tetragonal ordered FeSn0.8Si0.2 in P4/mmm by PET-OMat-S (machine-learned potential) -> volume 14.6 Å³ per atom
PbZn3SSe3 in P3m1, on the lattice of PbCd3SSe3 by MS0 -> electron effective mass 0.24 electron masses
triclinic Ag2MgSSiTe3 in P1 by HSE06 -> computed smallest direct gap 2.014 eV
Tl3MnCl5 in I4/mcm by HISS -> bulk modulus 17 GPa
rhombohedral InSc2Te in R3m by HSE06 -> computed band gap 0.00 eV
tetragonal Ag2Si2Sr in I4/mmm, -2% biaxial strain in the (001) plane by PET-OMAD-S (machine-learned potential) -> energy relative to the unstrained cell 5.504 meV/atom, mean in-plane stress, positive in tension -2.454 GPa
CuCl2 (copper(II) chloride), two-dimensional (2D) nanosheet by r²SCAN+D4 -> electron affinity 6.29 eV
tetragonal AlCuTi4 in P4/mmm by PBEsol -> density of states within about 0.2 eV of the Fermi level 0.921 states/eV per atom
monoclinic Pt3Se8Sn in C2/m by r²SCAN+D3(BJ) -> computed smallest direct gap 0.707 eV
wolframite-type gallium tantalate, -2% biaxial strain in the (010) plane by HSE06 -> lattice constant a 4.504 Å, lattice constant b 5.683 Å, lattice constant c 4.864 Å, density 8.394 g/cm³, mean distance to the nearest neighbour 1.914 Å, shortest distance from O to its first shell of neighbours 1.888 Å; vs measured: GaTaO4 (P2/c): a = 4.593, b = 5.569, c = 4.965 Å (298 K, synchrotron powder XRD, on the paper's own axes)
rhombohedral AgC2KN2 in R-3m, -2% uniaxial strain along [1-100] by PET-OMAD-S (machine-learned potential) -> volume 23.3 Å³ per atom; vs measured: unstrained AgC2KN2 (P-31c): volume 23.02 Å³/atom (diffraction)
rhombohedral Mo6Pt7 in R-3m, on the lattice of Ta6Pt7 by r2SCAN -> density of states within about 0.4 eV of the Fermi level 0.882 states/eV per atom
monoclinic S6V2W in C2/m by r²SCAN+rVV10 -> formation energy -0.95 eV per atom
monoclinic CuGaSTe in Cc by PET-MAD-S 1.6 (machine-learned potential) -> bulk modulus 64 GPa
trigonal Au2Pd2Sn in P3m1 by MACE-MPA-0 (machine-learned potential) -> elastic constant C44 2.21 GPa, Poisson's ratio (Hill average) 0.459
triclinic C12H4N2Te2 in P-1 by r²SCAN+D3(BJ) -> density 2.572 g/cm³, mean distance to the nearest neighbour 1.284 Å, lattice constant a 4.068 Å, lattice constant b 8.114 Å, lattice constant c 17.08 Å, mean distance from the Te site to its 2 nearest neighbours 2.045 Å